Calculated properties

Formula & Symmetry & Theory & Remark & Calculated band gap [eV] & experimental value \\
\hline
La$_{2}$AlGaO$_{6}$ & R$\bar{3}$, No. 148 & hybrid DFT (HSE06) & - & 5.89 & - \\
thiogallate-type CdAl$_{2}$Se$_{4}$ & - & LAK & - & 2.83 & band gap 3.08 eV (13 K, optical energy gap) \\
CaPdGa$_{2}$Pb & I4mm, No. 107 & SOGGA11 & doubtful: it relaxed to a cell whose proportions differ from the given one's by over 8% & 0.00 & - \\
LiMgTlO$_{3}$ & Imm2, No. 44 & DSH & - & 2.64 & - \\